DFT results

| Compound | Symmetry | experiment | Functional | Remark | Heat of formation [eV atom⁻¹] |
|---|---|---|---|---|---|
| β-KBiSe2 | - | - | LDA | - | -0.81 |
| Na3AlF6 | P21/c | formation enthalpy -3309.5 kJ/mol (cryolite, 298 K) | PBE0 | - | -3.28 |
| CrS | C2/c | formation enthalpy -155.6 kJ/mol, or -0.8063 eV/atom (monoclinic, 298 K) | r2SCAN | - | -0.88 |
| perovskite LaInO3 | - | - | r2SCAN+rVV10 | - | -2.86 |
| In6S7 | P2_1/m | - | LAK | - | -0.79 |
| Rb2In2(Te4O10)(TeO3)2 | P-1 | - | r2SCANh | - | -1.37 |
| monoclinic Ga2Se3 | - | Ga2Se3 (cubic, F-43m): formation enthalpy -408.8 kJ/mol, or -0.8474 eV/atom (298 K) | rVV10 | - | -0.55 |
| Li3Al2 | R-3m | - | SCAN | - | -0.20 |
| CuF | F-43m | - | HSEsol | - | -0.97 |
| Ag2WO4 | Pnn2 | Ag2WO4 (phase not stated): formation enthalpy -221.2 kcal/mol (298 K) | PET-MAD (a learned potential that was trained on r2SCAN), at its own relaxed structure and not DFT's | in space group Pnnm | -1.42 |
| cubic double perovskite Sr2AlNbO6 | - | - | PBE0 | - | -3.13 |
| sapphire (Al2O3) | - | formation enthalpy -1675.7 kJ/mol, or -3.4735 eV/atom (rhombohedral, 298 K) | PBEsol | - | -3.10 |
| Cs3Nb2AsSe11 | Cc | - | SCAN | - | -0.88 |
| hexagonal Pd2Ge | P-62m | - | revTPSS | - | -0.61 |
| chalcopyrite CdGeP2 | I-42d | formation enthalpy -97.2 kJ/mol | OFR2 | - | -0.14 |
| cattierite (CoS2) | - | formation enthalpy -153.1 kJ/mol (cubic, 298 K) | vdW-DF3-opt2 | - | -0.50 |
| Ni3Sn-type Mg0.75Cd0.25 | - | formation enthalpy -22 kJ/mol for Mg3Cd (D019) | B3LYP | - | -0.09 |
| CdCl2 | R-3m | formation enthalpy -391.5 kJ/mol, or -1.353 eV/atom (298 K) | MACE-MPA-0 (a learned potential that was trained on PBE), at its own relaxed structure and not DFT's | - | -1.09 |
| Al2W3O12 | Pbcn | - | PBEsol | - | -2.44 |
| half-Heusler HfNiSn | F-43m | - | HSEsol | - | -0.77 |
| Th7Rh3 | P63mc | formation enthalpy -757.3 kJ/mol, or -0.7849 eV/atom (hexagonal, 298 K) | B3LYP | - | -0.80 |
| B6O | R-3m | - | r2SCANh | - | -0.76 |
| D022 TaAl3 | - | formation enthalpy -26.1 kcal/mol (298 K) | revPBE | - | -0.31 |
| rock-salt HoN | - | formation enthalpy -356 kJ/mol (rock salt) | revPBE+D3 | - | -1.85 |
| hexagonal Laves phase YOs2 | - | formation enthalpy -74.4 kJ/mol (powder, direct synthesis calorimetry at 1473 K) | LAK | - | -0.34 |
| BaV2O6·H2O | P2_12_12_1 | - | r2SCAN+D3 | - | -2.40 |
| M'-YTaO4 | - | formation enthalpy -2067 kJ/mol (M' monoclinic, powder, 298 K, oxide melt solution calorimetry with literature oxide enthalpies) | MS2 | - | -3.34 |
| celestine (SrSO4) | Pnma | formation enthalpy -345.2 kcal/mol | revPBE+D3 | - | -2.24 |
| hexagonal MnPtGa | P6_3/mmc | - | r2SCAN | - | -0.66 |
| gamma-CuTi-type ZrAg | - | - | vdW-DF-cx | - | -0.16 |
| half-Heusler LiZnN | - | formation enthalpy -137 kJ/mol, or -0.475 eV/atom (powder, high-temperature oxide melt drop solution calorimetry) | AM05 | - | -0.26 |
| Cr5Ge3 | I4/mcm | - | vdW-DF2 | - | 0.24 |